SCAN gives Hf₅N₅O₂ (space group C2/m) (uniaxial ε_[010] = -1.5%, ε⊥ = 0) an electronic density of states near the Fermi level (within about 0.4 eV) of 0.093 states/eV per atom.
LDA gives osbornite (TiN) a mean atomic volume of 9.1 A^3/atom. As measured, it has a volume of 9.51 Å³/atom (diffraction).
PBEsol predicts that ThZn₂ (space group P6/mmm) (shear strain of +1.2% between the [11̄00] and [112̄0] directions) (remark: doubtful) has a Fermi-surface average of vF of 3.628 10⁵ m/s.
PBEsol predicts that HfGeSi₂O₈ (space group Immm) has a ΔHf of -2.60 eV/atom.
PBEsol predicts that CsSb₄F₁₃ (space group I4̄) has a crystallographic density Dx of 4.695 g/cm^3, a mean nearest-neighbour (NN) spacing of 2.058 Å, a unit-cell edge length c of 6.729 Å and an average distance from the Sb site to its 3 nearest neighbors of 1.983 Å.
HSEsol predicts that PrN (space group Fm3̄m) has a net magnetization of 0.93 μ_B/atom.
PET-OMAD-S (machine-learned potential) gives LiInO₂ (space group R3̄m) (uniaxial strain ε = -0.75% along [0001]) (remark: without LO-TO splitting) a maximum zone-center phonon frequency (no LO-TO splitting) of 472 cm⁻¹.
GFN1-xTB (tight binding) gives ordered Ga₀.₅Al₀.₅P (space group R3m) a mean atomic volume of 21.9 A^3/atom.
WC predicts that HfZrO4 (space group P-4m2) (+2.4% biaxial strain in the (001) plane) has a calculated lowest direct band-gap energy E_dir of 3.826 eV.
PET-OMat-S (machine-learned potential) predicts that Cd4HgSe5 (space group Imm2) has a K0 of 44 GPa.
PBE+D3 predicts that wurtzite AlSb has a softest optical mode frequency at q = 0 (negative if unstable) of 48.37 cm⁻¹.
PBEsol predicts that PbSiGe₂ (space group Pmm2) (uniaxial strain ε = +1.6% along [100]) has a distance from Si to its farthest first-shell neighbor of 2.638 Å and an avg. transverse strain εT of -0.408 %.